According to GW (G0W0 from PBE), Sr<sub>2</sub>ZrSnO<sub>6</sub> (P4/mmm) has a computed smallest direct gap of 4.239 eV.
According to PET-MAD-S 1.6 (machine-learned potential), CdBi<sub>2</sub> (I4<sub>1</sub>22) has a shear modulus (Hill average) of 10.79 GPa, a Young's modulus (Hill average) of 28.51 GPa, an elastic constant C11 of 30.57 GPa, an elastic constant C12 of 23.15 GPa, an elastic constant C13 of 22.55 GPa and an elastic constant C33 of 45.91 GPa.
At the DFT (PBE) level, Cd2Bi2O7 (C2/m) shows a density of 6.514 g/cm³, a mean distance to the nearest neighbour of 2.083 Å, a lattice constant a of 7.065 Å, a lattice constant b of 9.867 Å, a lattice constant c of 5.581 Å and a β of the conventional cell of 98.51 °.
According to MACE-MPA-0 (machine-learned potential), TaV<sub>3</sub>C<sub>4</sub> (Pm-3m) has a volume of 9.6 Å³/atom.
According to DFT (PBEsol), RuIr (R-3m) has a density of states within about 0.2 eV of the Fermi level of 0.888 states/eV per atom and a mean Fermi velocity of 7.176 10⁵ m/s.
At the DFT (PBE) level, Sn<sub>2</sub>Ge<sub>2</sub>SSe<sub>3</sub> (Pm) shows a mean electron mass of 0.30 m_e.
At the HSE06@PBE level, Zn<sub>2</sub>SSe (P3m1) shows a computed band gap of 2.58 eV.
At the DFT (PBE) level, SnGeSi<sub>4</sub> (P3m1) (uniaxial [1-100] strain of +0.75%) (remark: without LO-TO splitting) shows a top optical phonon of 457 cm-1.
According to PET-MAD-S 1.6 (machine-learned potential), YScSi<sub>2</sub>O<sub>7</sub> (C2) (uniaxial [100] strain of +1%) has a volume of 12.2 Å³/atom.
According to PET-MAD-S 1.6 (machine-learned potential), Rb2HgBiF6 (Fm-3m) has a volume of 21.7 Å³/atom.
According to DFT (PBE), GeTi<sub>2</sub>O<sub>6</sub> (C2) has a shear modulus (Hill average) of 14.72 GPa, a Young's modulus (Hill average) of 29.82 GPa, a Poisson's ratio (Hill average) of 0.013, a longitudinal speed of sound in a polycrystal of 3.336 km/s and a transverse speed of sound in a polycrystal of 2.344 km/s.
At the HSE06@PBE level, calcium carbodiimide (CaCN<sub>2</sub>) (R-3m) (strained +4.5% in shear between [0001] and [1-100]) shows a computed band gap of 4.76 eV.
According to DFT (PBEsol), Ti2Al3 (R-3m) has a volume of 16.3 Å³/atom.
At the DFT (PBE) level, MnGa<sub>2</sub>Ge (P4<sub>2</sub>/mnm) shows a largest spin moment on one atom of 0.000 μB.
According to HSE06@PBE, Ga4TeSeS2 (P3m1) has a computed band gap of 0.86 eV.
At the DFT (PBEsol) level, Co<sub>2</sub>NiSi<sub>6</sub> (P-3m1) (biaxial ε<sub>∥</sub> = -3.6%, (0001) plane) shows a lattice constant a of 3.637 Å, a lattice constant c of 9.554 Å, a density of 5.235 g/cm³, a mean distance to the nearest neighbour of 2.265 Å, a shortest distance from Ni to its first shell of neighbours of 2.281 Å and a longest distance from Ni to its first shell of neighbours of 2.374 Å.
At the r2SCAN meta-GGA level, Ta<sub>3</sub>Ge<sub>4</sub>Si<sub>2</sub> (C222) (uniaxial [001] strain of +1%) shows a longest distance from Ta to its first shell of neighbours of 2.896 Å and a mean transverse strain of -0.188 %.
At the r2SCAN meta-GGA level, a sheet of NbReS4 (+0.8% biaxial strain in its plane) shows an electron affinity of 4.74 eV.
According to DFT (PBE), HfZrO4 (P21/c) has a mean distance from the Zr site to its 6 nearest neighbours of 2.117 Å.
At the DFT (PBEsol) level, BiSc2InN4 (P4/mmm) (+2% biaxial strain in the (001) plane) shows a lattice constant a of 4.770 Å, a lattice constant c of 4.660 Å, a density of 7.357 g/cm³, a mean distance to the nearest neighbour of 2.330 Å, a shortest distance from Sc to its first shell of neighbours of 2.330 Å and a longest distance from Sc to its first shell of neighbours of 2.385 Å.
At the DFT (PBEsol) level, FeCoMnNi (Pmmm) (uniaxial [100] strain of +2%) shows a density of states within about 0.2 eV of the Fermi level of 1.412 states/eV per atom, a mean Fermi velocity of 2.500 10⁵ m/s, a spin polarisation near the Fermi level of 38.02 %, a largest spin moment on one atom of 1.665 μB, an energy relative to the unstrained cell of 2.682 meV/atom and a uniaxial stress, positive in tension of 4.009 GPa.
When unstrained SiO2 (P41212) is measured, the volume is 14.35 Å³/atom (diffraction). At the non-SCC DFTB (tight binding) level, α-cristobalite silicon dioxide (P4<sub>3</sub>2<sub>1</sub>2) (uniaxial [110] strain of -2%) shows a volume of 13.2 Å³/atom.
According to AM05, Mg<sub>2</sub>Zn<sub>3</sub>O<sub>5</sub> (Cm) has a mean electron mass of 0.25 m_e.
At the PBE+D3(BJ) level, K<sub>2</sub>Ag<sub>2</sub>SiGeO<sub>6</sub> (C2) shows a computed smallest direct gap of 1.456 eV.